Simulation summary

crystal & symmetry & system & method & remark & result & expt. \\
\hline
ZnHfO3 & R-3 & - & r²SCAN & - & volume 11.5 Å³/atom & - \\
PdPt$_{6}$Ti & P4/mmm, tetragonal & (001) in-plane biaxial strain of -2% & GGA-PBEsol & without LO-TO splitting & top optical phonon 220 cm-1 & - \\
Sr5Al & R32 & - & HSE12 & doubtful: the average over energy may be far from the value at the Fermi level itself, and can even change the other way & density of states within about 0.2 eV of the Fermi level 0.924 states/eV per atom & - \\
Al$_{4}$InN$_{2}$P$_{3}$ & R3m, rhombohedral & +3% biaxial strain in (10$\bar{1}$0), no Poisson relaxation & HISS+SOC & - & calculated band gap 0.74 eV & - \\
pyrochlore Lu$_{2}$O$_{7}$Ti$_{2}$ & - & [001] axis strained uniaxially by +1% & r²SCAN & - & energy relative to the unstrained cell 1.119 meV/atom; uniaxial stress, positive in tension 3.161 GPa & - \\
GeS & Pmn2$_{1}$, orthorhombic & - & optB88-vdW & - & calculated band gap 0.90 eV & GeS (orthorhombic distorted rocksalt, Pnma): band gap 1.7 eV \\
BaSi$_{2}$ & P6/mmm, hexagonal & - & PBEsol+U & without LO-TO splitting & top optical phonon 439 cm-1 & BaSi2 (orthorhombic, Pnma): highest zone-centre phonon 486 cm⁻¹ (film, Raman microscopy) \\
WMoRuPt & Pmmm & - & PET-MAD-S 1.6 (machine-learned potential) & - & bulk modulus 287 GPa & - \\
Sc3CuZn3Si2 & P-62m & - & HSE & - & calculated band gap 0.00 eV & - \\
Ca$_{3}$O$_{4}$Sr & Pm$\bar{3}$m, cubic & +3% biaxial strain in (001), no Poisson relaxation & EV93 & - & calculated band gap 3.62 eV & - \\
Ag$_{2}$LaP$_{2}$Sr & P$\bar{3}$m1, trigonal & - & GGA-PBEsol & - & elastic constant C33 91.52 GPa; elastic constant C44 38.11 GPa; Drude plasma energy (mean over directions) 2.474 eV; Drude plasma energy (in the basal plane) 2.831 eV; Drude plasma energy (along c) 1.528 eV; resistivity times mean free path, ρλ (mean over directions) 30.56 10⁻¹⁶ Ω m² & - \\
NiSi2 & Fm-3m & -1% biaxial strain in the (001) plane & GGA-PBEsol & doubtful: the differences between the cells may be largely numerical noise or rounding & Drude plasma energy (mean over directions) 5.607 eV; Drude plasma energy (in the basal plane) 5.535 eV; Drude plasma energy (along c) 5.747 eV; resistivity times mean free path, ρλ (mean over directions) 12.59 10⁻¹⁶ Ω m²; resistivity times mean free path, ρλ (in the basal plane) 12.90 10⁻¹⁶ Ω m²; resistivity times mean free path, ρλ (along c) 12.00 10⁻¹⁶ Ω m² & unstrained NiSi2 (Fm-3m): plasma energy 4.6 eV (Drude fit to optical constants); unstrained NiSi2 (Fm-3m): plasma energy 4.6 eV \\
S$_{2}$SeTe$_{2}$Zn$_{5}$ & R3m, rhombohedral & [1$\bar{1}$00] axis strained uniaxially by +0.5% & r²SCAN & - & lowest optical phonon at the zone centre (negative if imaginary) 34.78 cm⁻¹ & - \\
AcAgOS & P4/nmm & on the lattice of AcAgOSe & r²SCAN & without LO-TO splitting & top optical phonon 432 cm-1 & - \\
LaPd$_{2}$Sn$_{2}$ & C2/m, monoclinic & - & MACE-MPA-0 (machine-learned potential) & - & bulk modulus 79 GPa & - \\
GeNa$_{2}$PbS$_{4}$ & I$\bar{4}$2m, tetragonal & - & r2SCAN+rVV10+SOC & - & volume 23.7 Å³/atom & - \\